Computed values

- tetragonal Mn2NiPd (#123): optB86b-vdW theoretical band gap 0.00 eV
- orthorhombic Ti3Co2Ni2Si5 (#25): WC theoretical band gap 0.00 eV
- orthorhombic LiPb (#43): PBE+D3(BJ) theoretical band gap 0.00 eV
- alpha-quartz silica, biaxially strained by +0.8% in the (0001) plane: DFT-LDA theoretical band gap 5.90 eV; vs measured: unstrained SiO2 (quartz, P3121): band gap = 9.0 eV (approximate)
- cubic CsCdCl3 (Pm-3m): HSE06 hybrid DFT theoretical band gap 2.67 eV; vs measured: CsCdCl3 (P63/mmc): optical gap = 4.75 eV (optical absorption)
- tetragonal InAgSi2O6 (#121): GW (G₀W₀@PBEsol) theoretical band gap 1.76 eV
- AgCuHgI4 (P222), -2% biaxial strain in the (001) plane: DFT (PBE) theoretical band gap 0.61 eV
- monoclinic Ta2NbVO10 (#6): SCAN theoretical band gap 1.72 eV
- GaAlAs2 (Cm), -0.8% uniaxial strain along [100]: DFT-LDA theoretical band gap 0.94 eV
- orthorhombic LaGdCuO4 (#65): DFT (PBEsol) theoretical band gap 0.00 eV; vs measured: LaGdCuO4 (I4/mmm): optical gap = 1.8 eV (single crystal, in the basal plane, 290 K, charge-transfer exciton absorption peak energy, reflectivity)
- zincblende boron phosphide, biaxially strained by -3% in the (001) plane: GW (G₀W₀@PBE) theoretical band gap 1.49 eV; vs measured: unstrained BP (zinc blende, F-43m): band gap = 2.0 eV
- rhombohedral HfZr3N4 (#166), -2.25% [0001] uniaxial strain: r2SCAN meta-GGA theoretical band gap 0.00 eV
- trigonal Si3C2Sn (#156), biaxially strained by +2.4% in the (0001) plane: DFT (PBEsol) theoretical band gap 0.00 eV
- orthorhombic TaNbO4 (#65), pressurized to 10 GPa: r2SCAN meta-GGA theoretical band gap 0.00 eV
- PbSnNb2O6 (P4/mmm), +1.6% biaxial strain in the (100) plane: DFT (PBE) theoretical band gap 0.00 eV
- Li4ZrTiSi2O10 (P4mm), +2.4% biaxial strain in the (001) plane: HSE06 hybrid DFT theoretical band gap 4.94 eV
- In3PAs2 (I-4m2), -1.5% biaxial strain in the (001) plane: HSE06 hybrid DFT theoretical band gap 0.81 eV; vs measured: unstrained In3PAs2 (alloy, F-43m): band gap = 0.7 eV (0 K, transmission edge and photoluminescence)
- trigonal CdZn3Te4 (#156), (0001) biaxial strain, ε_∥ = +2.4%, ε_⊥ = 0: r2SCAN meta-GGA theoretical band gap 1.40 eV
- hexagonal LaCl3 (P63/m), at 6 GPa: PBE0@PBE theoretical band gap 7.48 eV; vs measured: LaCl3 (P63/m) at ambient pressure: band gap = 7.0 eV
- tetragonal Ni4AgAuSn2 (#123), biaxially strained by -0.75% in the (001) plane: DFT (PBE) theoretical band gap 0.00 eV
- cubic KOs2S6 (#227): DFT (PBE) theoretical band gap 0.00 eV
- tetragonal PtCu3Al4 (#123), biaxially strained by +1.5% in the (001) plane: DFT (PBEsol) theoretical band gap 0.00 eV
- monoclinic NbTi3O8 (#12), (001) biaxial strain, ε_∥ = +2.4%, ε_⊥ = 0: GFN1-xTB (tight binding) theoretical band gap 0.00 eV
- rhombohedral ScGaO3 (#161), biaxially strained by +1% in the (0001) plane: DFT (PBEsol) theoretical band gap 3.58 eV
- rhombohedral AuGaSbCl (#160), pressurized to 1.5 GPa: r2SCAN meta-GGA theoretical band gap 0.00 eV
- tetragonal TiSi2C3 (#119): HSEsol theoretical band gap 1.58 eV
- cubic rubidium iodide (#225), lattice parameters set to RbBr values: GW (G₀W₀@LDA) theoretical band gap 6.19 eV; vs measured: unstrained RbI (rocksalt, Fm-3m): band gap = 6.1 eV
- trigonal Ba3ZrHf2O9 (#164): PW91 theoretical band gap 3.37 eV
- cubic Cs2KInI6 (#225): PBE0@PBE theoretical band gap 2.91 eV
- cubic Mo2Al (#225): WC theoretical band gap 0.00 eV
- SrTiO3 (R3m): WC theoretical band gap 1.83 eV; vs measured: SrTiO3 (perovskite, Pm-3m): band gap = 3.25 eV (indirect)
- monoclinic Pt2PdNiGe4 (#6): rSCAN theoretical band gap 0.00 eV